- cubic LaAlO3 (Pm-3m): PBEsol (remark: doubtful) hole effective mass mh* harmonically averaged over directions 0.887 m₀
- ruthenium cobalt platinum silicide RuCo3PtSi10 (Imm2): r2SCAN cell volume per atom 13.6 Å³ per atom
- monoclinic H2CdO2, -2% uniaxial strain along [100]: HSE06@PBE calculated band-gap energy 3.25 eV; vs measured: H2CdO2 (P-3m1): band gap 4.45 eV (nanostructure, 40 nm, optical absorption)
- Ti3C2Si (P6_3/mmc), +1% uniaxial strain along [1-100]: r2SCAN mean density of states in a window of roughly ±0.4 eV centred on EF 0.303 states/eV per atom, strain energy 1.209 meV per atom, uniaxial stress (+ tensile, − compressive) 3.347 GPa
- bismuth gallium oxide BiGaO3 (P6_3/mmc): LDA (VWN) hole effective mass mh* harmonically averaged over directions 1.264 m₀
- bcc Fe: LDA B0 260 GPa; vs measured: bulk modulus 170 GPa (α)
- Cs2Pb2Cl3Br3 (P-4m2), at 2 GPa: PBE+D3(BJ) hole effective mass mh* harmonically averaged over directions 0.126 m₀
- copper chromium titanium selenide CuCrTiSe4 (Ima2): PBEsol maximum atom-resolved spin moment 2.632 μ_B
- NiSb2Te4, two-dimensional crystal, +3% biaxial strain in its plane: PBE mean density of states in a window of roughly ±0.2 eV centred on EF 0.989 states/eV per atom, average in-plane stress (tensile positive) 2.623 N/m
- BaSrHfSnO6 (Pmmm): PBE cell volume per atom 14.3 Å³ per atom
- titanium niobium chloride TiNbCl6 (Fm-3m): SCAN mean density of states in a window of roughly ±0.2 eV centred on EF 0.621 states/eV per atom
- Mo (Im-3m): LDA a-axis lattice constant 3.115 Å, theoretical density 10.54 g/cm3, average nearest-neighbour interatomic distance 2.698 Å, minimum pair distance r_min around Mo sites 2.698 Å; vs measured: a = 3.147 Å (powder, 298 K, X-ray diffraction), density 10.2 g/cm³ (bcc, 298 K)
- manganese iron selenide MnFeSe2 (P-3m1), -2.4% uniaxial strain along [0001], other dimensions held: PBE net magnetic moment μ 1.24 μ_B/atom
- HfN (P63/mmc), -3% biaxial strain in the (0001) plane: PBEsol calculated band-gap energy 0.00 eV; vs measured: unstrained HfN (Fm-3m): band gap 0 eV (a metal, no gap)
- CuAu-I-type PtMn, +1% uniaxial strain along [001]: PET-OMat-S (machine-learned potential) (remark: doubtful: it relaxed to a cell whose proportions differ from the given one's by over 8%) cell volume per atom 15.0 Å³ per atom; vs measured: unstrained PtMn (P4/mmm): volume 14.66 Å³/atom (diffraction)
- double perovskite Ba2ZnMoO6, at 16 GPa: PBEsol (remark: without LO-TO splitting) top zone-centre optical mode 862 cm⁻¹; vs measured: Ba2ZnMoO6 (Fm-3m) at ambient pressure: highest zone-centre phonon 785 cm⁻¹ (powder, Raman)
- sodium gold rhenium oxide NaAuRe2O8 (I-4): HSE06 calculated direct band gap 2.609 eV
- β-NaS (P6_3/mmc), +3% biaxial strain in the (11-20) plane: PBEsol (remark: without LO-TO splitting) top zone-centre optical mode 437 cm⁻¹; vs measured: unstrained NaS (P63/mmc): highest zone-centre phonon 450 cm⁻¹ (powder, Raman)
- magnesium yttrium lutetium oxide MgYLuO4 (I4mm): SevenNet-0 (machine-learned potential) lowest optical phonon frequency at Γ (imaginary shown as negative) -156.8 cm⁻¹
- LaAlTa2S8 (Cm), -3% biaxial strain in the (001) plane: PBE longest La–X distance (X = first-shell neighbor) 3.104 Å, out-of-plane strain normal to (001) 3.011 %
- Si3C2Ge (Cmc21), at 16 GPa: SCAN (remark: doubtful) mean density of states in a window of roughly ±0.4 eV centred on EF 0.198 states/eV per atom
- CrPbO4 (Cmmm), -0.5% biaxial strain in the (001) plane: PBEsol cell volume per atom 11.6 Å³ per atom; vs measured: unstrained CrPbO4 (P21/c): volume 14.62 Å³/atom (diffraction)
- Ba2TiNbO6 (P4/mmm), +1% uniaxial strain along [100]: PBE lattice parameter c 8.147 Å, theoretical density 6.199 g/cm3, average nearest-neighbour interatomic distance 2.198 Å, shortest Ti nearest-neighbour distance 2.038 Å, longest Ti–X distance (X = first-shell neighbor) 2.063 Å, mean ε_trans -0.242 %
- KBiZr2O6 (Fm-3m): LDA cell volume per atom 13.7 Å³ per atom
- tin lead germanide SnPb3Ge4 (P-43m): PBEsol mean density of states in a window of roughly ±0.2 eV centred on EF 0.135 states/eV per atom
- Li2AgCd intermetallic (F-43m): PBEsol+D3(BJ) calculated band-gap energy 0.00 eV
- cesium barium silicide Cs2BaSi4 (Ima2): PBE E_f -0.12 eV atom⁻¹
- Mg3Cd3SeTe5 (P3m1): PET-MAD-S 1.6 (machine-learned potential) (remark: without LO-TO splitting) top zone-centre optical mode 307 cm⁻¹
- niobium zirconium nitride NbZrN2 (P4/mmm), on the lattice of HfZrN2: optB86b-vdW (remark: doubtful: the k-mesh, or the interpolation on it, may be too coarse) mean density of states in a window of roughly ±0.2 eV centred on EF 0.479 states/eV per atom, mean carrier speed at the Fermi energy 7.693 10⁵ m/s
- Li2TaPO6 (R3): PBEsol E_f -2.42 eV atom⁻¹
- lanthanum gold antimonide La2Au3Sb (Pmm2), +0.5% biaxial strain in the (001) plane: PET-MAD-S 1.6 (machine-learned potential) strain energy 0.321 meV per atom, average in-plane stress (tensile positive) 0.397 GPa
- Mo2S3Se (P3m1), -1.5% uniaxial strain along [1-100]: PBE+D3(BJ) strain energy 2.668 meV per atom, uniaxial stress (+ tensile, − compressive) -3.221 GPa